With HSE06, we obtain for InNbO4 (indium niobate) (space group P2/c) a V/N of 12.0 Å³/atom. In experiments on it, the volume is 11.96 Å³/atom (diffraction).

Calculations on the neutral Cs vacancy in RhCsSe2 (space group P-3m1) (supercell of 36 atoms) with vdW-DF-cx (remark: doubtful) yield a total magnetic moment per cell of 0.002 μ_B and a largest local spin magnetic moment μ_spin of 0.000 μ_B.

With r2SCAN, we obtain for a Ga atom occupying a Mg lattice site in SnIn2MgAs4 (space group I-42m) (1 in every 4 substituted) a substitution energy E_sub of 1.25 eV.

Calculations on the (100) facet of ZnRh2Y2 (space group C2/c) (film thickness 9.5 Å) with optB88-vdW yield a calculated E_gap of 0.00 eV.

With PBEsol, we obtain for Pt substituting for Ni (4-fold site) in Ca2Ni3ZnSi4 (space group C222) (1 in 9) a substitution energy E_sub of -0.95 eV.

With r2SCAN, we obtain for a neutral As self-interstitial in Sc4PAsSb2 (space group P2/m) (32-atom cell, chemical potentials of the pure elements) a formation energy E_f of 2.44 eV.

With HSE06, we obtain for AcCsS2 (space group R3m) a V/N of 35.2 Å³/atom.

Calculations on CuTi6Te2 (space group P-62m) with PET-OMAD-S (machine-learned potential) yield a V/N of 17.1 Å³/atom.

Calculations on a Cr atom occupying a Pt lattice site in Cu3Pt (space group Pm-3m) (1 in every 8 substituted) with r²SCAN+rVV10 (remark: doubtful: the average over energy may be far from the value at the Fermi level itself, and can even change the other way) yield an electronic density of states near the Fermi level (within about 0.4 eV) of 0.423 states/eV per atom.

With r²SCAN+D3(BJ), we obtain for a sheet of VPt4S3Se7 (space group Cm) (1 layer) (remark: doubtful) an IP of 5.42 eV.

Calculations on Co6MoTi (space group Pmm2) with optPBE-vdW yield an electronic density of states near the Fermi level (within about 0.4 eV) of 1.208 states/eV per atom, a spin polarization around the Fermi energy of -35.97 % and a largest local spin magnetic moment μ_spin of 1.060 μ_B.

With r²SCAN+D3(BJ), we obtain for a 2D slab of GaInS2 (space group Cm) (3-layer slab) a cleaving energy of 0.43 J/m².

With HSE06, we obtain for the (100) facet of CoRh (space group I41/amd) (film thickness 3.6 Å) a net spin moment of 1.70 μB per atom.

Calculations on PtFeTiLi (space group F-43m) with PET-OMat-S (machine-learned potential) yield a Hill-averaged shear modulus G_H of 40.68 GPa, an aggregate Young's modulus Y (VRH) of 107.4 GPa, a second-order elastic constant C11 of 136.3 GPa, a second-order elastic constant C12 of 81.26 GPa, a second-order elastic constant C44 of 52.83 GPa and a Voigt-Reuss-Hill Poisson ratio ν_VRH of 0.320.

Calculations on Sc4Rh2CoPd (space group R-3m) with r2SCAN yield an E_form of -0.82 eV/atom.

With r²SCAN+rVV10, we obtain for an Y atom occupying a Sc lattice site in Al2ScLa (space group Fm-3m) (1 in every 8 substituted) a substitution energy E_sub of -0.06 eV.